Within AM05, L12 NiAu3 in Pm-3m, no. 221 is found to have a longitudinal speed of sound in a polycrystal of 3.590 km/s, a transverse speed of sound in a polycrystal of 1.372 km/s and an elastic Debye temperature of 186.6 K.
A nanosheet of ordered Sc2Se1.5Te1.5 was studied in HSE, where its computed smallest direct gap equals 1.304 eV.
Within PET-OMAD-S+D3(BJ) (machine-learned potential), Ge2SiN4 in Cc, no. 9 (ε_biax = +2.4% in the (001) plane) is found to have an energy relative to the unstrained cell of 16.09 meV/atom and a mean in-plane stress, positive in tension of 9.889 GPa.
Within GGA-PBEsol, InGa3Al2N6 in Cm, no. 8 (-1% [100] uniaxial strain) is found to have an electron effective mass of 0.19 m_e.
Zn3InAlO6 in R3m, no. 160 (ε_biax = +0.5% in the (0001) plane) was studied in LDA, where its volume equals 11.2 Å³/atom.
Within GGA-PBE, KRbAu2 in Fm-3m (-0.8% biaxial strain in the (001) plane) is found to have a lowest optical phonon at the zone centre (negative if imaginary) of 30.40 cm⁻¹.
Within GGA-PBEsol, ordered Sc0.5In0.5N in P-3m1, no. 164 (remark: doubtful) is found to have a mean electronic relative permittivity of 10.14.
A sheet of ZrTiP2Cl2 was studied in r²SCAN (remark: doubtful), where its ionization potential equals 6.77 eV.
Within SevenNet-0 (machine-learned potential), In2O3 in C2/m, no. 12 is found to have a volume of 12.8 Å³/atom. In experiments on In2O3 (R-3c), the volume is 12.61 Å³/atom (diffraction).
MnNi3F8 in P2/m, no. 10 (ε_biax = -2.4% in the (001) plane) was studied in PET-OMat-S (machine-learned potential), where its energy relative to the unstrained cell equals 4.966 meV/atom and its mean in-plane stress, positive in tension equals -2.667 GPa.
Within LDA, ordered ZnTe0.5S0.5 in P4/mmm, no. 123 is found to have a density of states within about 0.2 eV of the Fermi level of 0.306 states/eV per atom and a mean Fermi velocity of 5.978 10⁵ m/s.
Within PET-OMAD-S (machine-learned potential), TlInSSe in P4/mmm, no. 123 is found to have a volume of 24.0 Å³/atom.
wurtzite AlSb in P63mc (+2.4% biaxial strain in the (0001) plane) was studied in GGA-PBEsol, where its volume equals 30.4 Å³/atom. In experiments on unstrained AlSb (F-43m), the volume is 28.86 Å³/atom (diffraction).
Within GGA-PBE, CaTl2Si2 in P4mm, no. 99 (ε_biax = -0.5% in the (110) plane) is found to have a volume of 29.8 Å³/atom.
Within SevenNet-0 (machine-learned potential), Na6SbBi in P-6m2, no. 187 (at the lattice parameters of Na6AsBi) is found to have a bulk modulus of 22 GPa.
Within GLLB-SC, Mo4Te3S5 in Cm (-1.5% biaxial strain in the (100) plane, other dimensions held) is found to have an electron effective mass of 0.54 m_e.
La2YLuO6 in P3m1, no. 156 (biaxially strained by -2.25% in the (0001) plane, cell otherwise fixed) was studied in GGA-PBEsol (remark: doubtful), where its electron effective mass equals 1.15 m_e.
Au2CuSn in P-6m2 was studied in GGA-PBEsol, where its volume equals 19.4 Å³/atom.
ZrMo2NbN4 in Cmmm, no. 65 (at the lattice parameters of ZrTi2NbN4) was studied in GGA-PBE, where its computed band gap equals 0.00 eV.
Within HSE, TiSiO4 in P2, no. 3 (biaxially strained by -1.5% in the (001) plane, cell otherwise fixed) is found to have a computed band gap of 5.82 eV.
Within RPBE, MoPt2Ni2Si4 in P3m1, no. 156 (at the lattice parameters of CoPt2Ni2Si4) is found to have a density of states within about 0.2 eV of the Fermi level of 0.625 states/eV per atom.
Within r²SCAN, ordered InTe0.5S0.5 in Ima2, no. 46 (+1% [100] uniaxial strain) is found to have a volume of 30.0 Å³/atom.
Within GGA-PBE, BAlN2 in Cm, no. 8 (remark: doubtful: it includes the strain energy of another functional's geometry) is found to have a formation energy of -0.95 eV/atom.
Within GGA-PBE, NaMnO2 in P-1 (-2% biaxial strain in the (001) plane) is found to have a computed band gap of 1.52 eV.
ilmenite-type MgTiO3 was studied in LDA, where its shear modulus (Hill average) equals 94.98 GPa, its Young's modulus (Hill average) equals 243.8 GPa, its elastic constant C11 equals 351.4 GPa, its elastic constant C12 equals 156.4 GPa and its elastic constant C13 equals 102.1 GPa.
VCr2N3 in P-6m2, no. 187 was studied in SevenNet-0 (machine-learned potential), where its bulk modulus equals 358 GPa.
VTaNbC3 in P3m1, no. 156 was studied in PET-OMat-S (machine-learned potential) (remark: without LO-TO splitting), where its highest zone-center phonon equals 633 cm-1.
Na3Li2F5 in I4/mmm was studied in GGA-PBE, where its volume equals 11.5 Å³/atom.
Within GGA-PBE, BaLaScO4 in I4mm is found to have an electron effective mass of 0.66 m_e.
Within SevenNet-l3i5 (machine-learned potential), Ba3Sn2 in P4_32_12, no. 96 is found to have a volume of 41.4 Å³/atom.
Within GGA-PBEsol, orthorhombic MgSiN2 in Pna2_1, no. 33 (+3% strain along [100], no Poisson relaxation) is found to have a mean distance to the nearest neighbour of 1.840 Å, a shortest distance from N to its first shell of neighbours of 1.745 Å and a longest distance from N to its first shell of neighbours of 1.787 Å.
ScN in P6_3mc, no. 186 (at the lattice parameters of InN) was studied in GGA-PBEsol (remark: without LO-TO splitting), where its highest zone-center phonon equals 523 cm-1. Experiment gives ScN (Fm-3m) a highest zone-centre phonon of 340.7 cm⁻¹ (film, spectroscopic ellipsometry).